[HSE] Cs2NaRhCl6 [Fm-3m]: computed minimum vertical band gap = 3.063 eV
[vdW-DF3-opt2] Sc2CuAl [Amm2]: formation energy per atom = -0.3 eV per atom
[r²SCAN] LaAuAl [P-62m], constrained to the LaNiAl lattice: phonon contribution to the basal-plane electrical resistivity at 300 K = 48.18 μΩ·cm, phonon-limited resistivity along the c axis at 300 K = 19.93 μΩ·cm, dimensionless electron–phonon coupling λel-ph = 0.165, electron mean free path (EMFP) at 300 K = 14.61 nm
[MACE-MPA-0 (machine-learned potential)] V2CP MAX phase [P6_3/mmc]: average volume per atom = 11 Å³ per atom
[optB88-vdW+SOC] ReCoB2 [Amm2]: density of states within about 0.2 eV of the Fermi energy = 0.547 states/eV per atom
[GGA-PBEsol] V2MoO8 [Cmm2], -2% biaxial strain in the (001) plane: energy relative to the unstrained structure = 9.625 meV/atom
[GGA-PBEsol] BaBi2O4 [Cmcm]: harmonic mean of the directional hole effective masses = 1.334 mₑ, G_VRH = 37.20 GPa, isotropic Young's modulus in the Voigt–Reuss–Hill (VRH) scheme = 100.1 GPa, Poisson's ratio νH in the Hill approximation = 0.346, polycrystalline longitudinal sound velocity = 4.283 km/s
[PET-MAD-S 1.6 (machine-learned potential)] LaIrZn [P-6m2], +2.4% [1-100] uniaxial strain, lateral dimensions fixed (remark: without LO-TO splitting): highest phonon wavenumber at q = 0 (without LO–TO splitting) = 189 cm⁻¹
[HISS] CuIn2SbSe2 [I-4m2], constrained to the CuIn2AsSe2 lattice: computed Eg = 0.8 eV
[r²SCAN] BaAgP [P-6m2], -1.5% uniaxial strain along [0001]: average volume per atom = 26 Å³ per atom [measured: unstrained BaAgP (P63/mmc): volume 25.76 Å³/atom (diffraction)]
[GGA-PBEsol] InAlPAs [R3m], ε_biax = +0.5% in the (0001) plane: computed minimum vertical band gap = 1.135 eV
[HSE06+D3(BJ)] InGa3Te2Se2 [R3m], ε_biax = -1% in the (0001) plane (remark: without LO-TO splitting): highest phonon wavenumber at q = 0 (without LO–TO splitting) = 304 cm⁻¹
[HSE] MgCd2ZnTe4 [R3m]: computed minimum vertical band gap = 1.780 eV
[r2SCAN+rVV10] SrCa2LaRu [P4/mmm]: average volume per atom = 36 Å³ per atom
[r²SCAN] LaYTa2O8 [P2], ε_biax = +1.2% in the (001) plane: unit cell dimension a = 5.276 Å, lattice parameter b = 5.671 Å, c = 5.351 Å, ρ_calc = 7.494 g/cm3, ⟨dNN⟩ = 1.993 Å, shortest Ta–neighbor distance in the first coordination shell = 1.871 Å
[r²SCAN] calcium metavanadate [C2/m], ε_biax = -4.5% in the (001) plane (remark: doubtful: two programs disagree under PBEsol): average volume per atom = 14 Å³ per atom
[PET-OMat-S (machine-learned potential)] NbNiRhAl3 [I4/mmm]: bulk modulus B0 = 159 GPa
[HSE] MgScAgNi [F-43m]: formation energy per atom = -0.2 eV per atom
[GGA-PBEsol] In2Ga4NP4As [P1], ε_biax = +0.5% in the (100) plane: average volume per atom = 20 Å³ per atom
[SOGGA] In2SnPb [I-4m2], +1% [010] uniaxial strain (remark: doubtful): mean Fermi speed = 9.847 10⁵ m/s
[GGA-PBEsol] Hf4AsC2S [P-6m2], constrained to the Hf4AuC2S lattice: room-temperature resistivity = 30 μΩ·cm
[GGA-PBEsol] CoPdNi4 [P3m1] (remark: without LO-TO splitting): highest phonon wavenumber at q = 0 (without LO–TO splitting) = 300 cm⁻¹
[HSE] coloradoite (mercury(II) telluride), ε_biax = -3% in the (001) plane: computed Eg = 0.0 eV [measured: unstrained HgTe (zincblende, F-43m): band gap 0.0 eV (298 K, zero-gap, direct)]
[r²SCAN] CaRhNiPb2 [I-4m2]: average volume per atom = 22 Å³ per atom
[PET-OMat-S (machine-learned potential)] MgHg2ZnTe4 [P3m1], shear strain of +1.12% between the [11-20] and [0001] directions: energy relative to the unstrained structure = 0.163 meV/atom, σ_shear = 0.137 GPa
[GGA-PBEsol] ScPb2TaO6 [Amm2]: harmonic mean of the directional hole effective masses = 0.568 mₑ, G_VRH = 52.92 GPa, isotropic Young's modulus in the Voigt–Reuss–Hill (VRH) scheme = 138.3 GPa, Poisson's ratio νH in the Hill approximation = 0.307, polycrystalline longitudinal sound velocity = 4.599 km/s
[GGA-PBEsol] CuAl3As2S2 [P-4m2] (remark: without LO-TO splitting): highest phonon wavenumber at q = 0 (without LO–TO splitting) = 432 cm⁻¹
[GGA-PBEsol] FrK3F4 [Cmmm]: formation energy per atom = -2.6 eV per atom
[GGA-PBEsol] Cu2MnSbS4 [I-42m]: bulk modulus B0 = 73 GPa
[HSE] MoTaN [P4/nmm], constrained to the ZrTaN lattice: density of states within about 0.2 eV of the Fermi energy = 0.450 states/eV per atom
[LAK] YNi2Ge [P6_3/mmc] (remark: doubtful: it includes the strain energy of another functional's geometry): formation energy per atom = -0.5 eV per atom
[TM] Cs2CuPbF6 [Fm-3m]: computed Eg = 0.0 eV